Crystal & Symmetry & experiment & Theory & Remark & Result \\
\hline
monoclinic Eu2SiO4 & P2_1, No. 4 & Eu2SiO4 (monoclinic, P21/c): density 6.67 g/cm³ (single crystal, 293 K) & DFT (r2SCAN) & - & crystallographic density D_x 6.42 g/cm³; energy of cohesion 6.07 eV per atom \\
rhombohedral lead hafnium oxide PbHfO3 & R3m, No. 160 & PbHfO3 (perovskite, Pbam): band gap 3.4 eV (optical measurement) & hybrid DFT (HSE06) & - & calculated bandgap energy 4.10 eV \\
PbGeTeS & Pc & - & DFT-PBE & - & net magnetization 0.00 μB/atom \\
orthorhombic erbium nickel gallium silicide Er3Ni2Ga2Si2 & Amm2, No. 38 & - & DFT (r2SCAN) & 4f moments left out & net magnetization 0.00 μB/atom \\
tetragonal barium ytterbium telluride BaYbTe4 & P4/nbm, No. 125 & - & DFT-PBE & - & ΔE_f -1.10 eV per atom \\
tetragonal CoLiPO4 & I-42d, No. 122 & CoLiPO4 (olivine, orthorhombic, Pnma): saturation moment per atom 0.5143 μB (along b, pulsed-field magnetization) & r²SCAN+U & - & net magnetization 0.00 μB/atom \\
tetragonal ordered Ta0.5Nb0.5BO4 & I-4m2, No. 119 & - & r²SCAN+rVV10 & - & bulk elastic modulus 296 GPa \\
orthorhombic LaLiB2O5 & C222_1, No. 20 & - & DD-r²SCANH with spin-orbit coupling & - & calculated bandgap energy 8.60 eV \\